DFT results

Compound, Symmetry, System, Method, Remark, Result, measured
HfAu4Ag, C2/m, -, DFT-HSE06, -, density of states within about 0.2 eV of the Fermi level 0.363 states/eV per atom, -
CaAuAg3, I4mm, -, DFT-PBEsol, -, density of states within about 0.2 eV of the Fermi level 0.387 states/eV per atom, -
ordered CaSi0.25Ge0.75, Cm, using the Sr4SiGe3 cell parameters, r2SCAN+D3(BJ)+SOC, -, density of states within about 0.2 eV of the Fermi level 0.376 states/eV per atom, -
Pt4Ag3, I4/mmm, -, DFT-PBEsol, -, density of states within about 0.2 eV of the Fermi level 1.032 states/eV per atom, -
Fe3Al, Fm-3m, +1% biaxial strain in the (111) plane, DFT-PBEsol, -, density of states within about 0.2 eV of the Fermi level 0.889 states/eV per atom; mean Fermi velocity 2.423 10⁵ m/s; spin polarisation near the Fermi level -42.88 %; largest spin moment on one atom 2.333 μB; magnetocrystalline anisotropy (positive for an easy axis) -0.016 meV/atom; magnetocrystalline anisotropy per volume (positive for an easy axis) -0.219 MJ/m³, "unstrained Fe3Al (D03, Fm-3m): ordered moment = 2.14 μB (for Fe, the other Fe site, not Fe1), magnetic anisotropy constant = -0.019 MJ/m³ (80 K, ordered)"
V2Re2C3, C2/m, -, mBEEF, -, density of states within about 0.2 eV of the Fermi level 0.465 states/eV per atom, -
TaMn2Ga, P4/mmm, +2.4% biaxial strain in the (001) plane, DFT-r2SCAN, doubtful: it relaxed to a cell whose proportions differ from the given one's by over 8%, "density of states within about 0.2 eV of the Fermi level 0.581 states/eV per atom; mean Fermi velocity 3.336 10⁵ m/s; spin polarisation near the Fermi level 39.86 %; largest spin moment on one atom 2.714 μB; energy relative to the unstrained cell -4.855 meV/atom; mean in-plane stress, positive in tension -1.220 GPa", -
Lu3Pb7, Cmmm, -, DFT-r2SCAN, doubtful, density of states within about 0.2 eV of the Fermi level 0.441 states/eV per atom, -
Ti4O5, I4/m, (001) plane strained biaxially by +1%, DFT-HSE06, -, "density of states within about 0.2 eV of the Fermi level 0.301 states/eV per atom; energy relative to the unstrained cell 3.042 meV/atom; mean in-plane stress, positive in tension 4.675 GPa", -
YCu2GeP, I4mm, -, HISS, -, density of states within about 0.2 eV of the Fermi level 0.231 states/eV per atom, -
MgSnSTe, Amm2, -, rVV10+SOC, -, density of states within about 0.2 eV of the Fermi level 0.045 states/eV per atom, -
B2 PdAl, Pm-3m, on the lattice of PdGa, MS1, -, density of states within about 0.2 eV of the Fermi level 0.312 states/eV per atom; mean Fermi velocity 9.971 10⁵ m/s, -
Sb2PBi, I-42d, -, DFT-r2SCAN, doubtful, density of states within about 0.2 eV of the Fermi level 0.569 states/eV per atom, -
Ti2ZrSe4Te2, P-3m1, using the Hf2ZrSe4Te2 cell parameters, r2SCAN+D3(BJ), -, density of states within about 0.2 eV of the Fermi level 0.271 states/eV per atom, -
Zr2Co3NiSi4, C222, -, MS1, -, density of states within about 0.2 eV of the Fermi level 0.383 states/eV per atom; spin polarisation near the Fermi level 0.68 %; largest spin moment on one atom 0.600 μB, -
Zr3Pt2Si4, C2/m, (010) plane strained biaxially by +0.75%, DFT-PBEsol, -, "density of states within about 0.2 eV of the Fermi level 0.295 states/eV per atom; energy relative to the unstrained cell 1.414 meV/atom; mean in-plane stress, positive in tension 1.742 GPa", -
Co8Pt, I4/mmm, uniaxially strained by +1% along [110], DFT-PBEsol, -, "density of states within about 0.2 eV of the Fermi level 1.085 states/eV per atom; spin polarisation near the Fermi level -66.46 %; largest spin moment on one atom 1.663 μB; energy relative to the unstrained cell 0.643 meV/atom; uniaxial stress, positive in tension 1.949 GPa", -
NiAs-type CrS, -, using the TiS cell parameters, DFT (LDA), -, density of states within about 0.2 eV of the Fermi level 1.428 states/eV per atom; mean Fermi velocity 1.750 10⁵ m/s; spin polarisation near the Fermi level 47.92 %; largest spin moment on one atom 1.917 μB, "unstrained CrS (C2/c): ordered moment = 3.4 μB (for Cr, 77 K)"
Sr2ZrPt3Sb4, P-4m2, (001) plane strained biaxially by +1.2%, r2SCAN+rVV10, -, density of states within about 0.2 eV of the Fermi level 0.415 states/eV per atom, -
TiFeN, P4/nmm, -, DFT-r2SCAN, -, density of states within about 0.2 eV of the Fermi level 0.445 states/eV per atom; spin polarisation near the Fermi level -21.94 %; shear modulus (Hill average) 141.3 GPa; Young's modulus (Hill average) 345.8 GPa; elastic constant C11 383.5 GPa; elastic constant C12 136.5 GPa, -
VPb2, P6222, -, r2SCAN+rVV10, not the ground state, density of states within about 0.2 eV of the Fermi level 1.129 states/eV per atom; spin polarisation near the Fermi level 52.28 %; largest spin moment on one atom 3.114 μB, -
D03 Fe3Ge, -, -, LDA+SOC, -, "density of states within about 0.2 eV of the Fermi level 0.924 states/eV per atom; largest spin moment on one atom 2.436 μB; largest orbital moment on one atom, in size 0.053 μB", "Fe3Ge (Pm-3m): ordered moment = 2.2 μB (for Fe, magnetization and Mossbauer spectroscopy)"
MoReTe4, P-6m2, at p = 6 GPa, DFT (LDA), -, density of states within about 0.2 eV of the Fermi level 0.546 states/eV per atom, -
Hf2TaSi2Ge, Cmmm, -, DFT-PBEsol, -, density of states within about 0.2 eV of the Fermi level 0.460 states/eV per atom, -